Computed values

## SnInAu₂Sc₂ [P4̄m2], Hᵢ
r2SCAN results
H–host binding energy for a single guest atom: -0.34 eV
partial atomic volume of a single added H atom: 2.0 Å³
difference in total cell magnetic moment (with minus without one interstitial H atom): 0.00 μ_B

## MnGaP₂O₈ [P1̄]
r2SCAN+U results
bulk elastic modulus: 109 GPa

## NbTaHfLuC₄ [P2/m], Cu as a dilute alloying solute
r2SCAN results
dilute heat of solution of Cu: 2.88 eV
dissolution energy of copper at saturation: 2.88 eV
relaxation volume of the Cu solute: 9.7 Å³
enthalpy of solution at saturation relative to that from the pure element: 0.00 eV

## Al₄Rh₃ [Cmmm]
r2SCAN results
E_form: -0.99 eV atom⁻¹

## Ir₂Ni₂₉O₃₂ [R3̄m]
r2SCAN+U results
calculated density: 7.29 g/cc
formation energy ΔEcp relative to the most competing phases: 49 meV per atom

## BeMgSe₂ [Pna2₁]
HSE06 results
computed smallest direct band-gap energy Eg,dir: 4.12 eV

## Cs6RbSiAs7S15 [P1]
r2SCAN results
E_form: -0.79 eV atom⁻¹

## lacunar spinel V₄GaSe₈ [F4̄3m]
r2SCAN results
highest magnetic moment on any atom: 1.28 μ_B
saturation magnetization: 0.22 T
magnitude of the spin polarization at the Fermi level: 76 %
FM stabilisation energy against the most favourable competing order: 11 meV per magnetic atom
measured: V4GaSe8 (rhombohedral lacunar spinel, R3m): saturation moment per atom 0.06462 μB (single crystal, in a saturating field, SQUID magnetometry)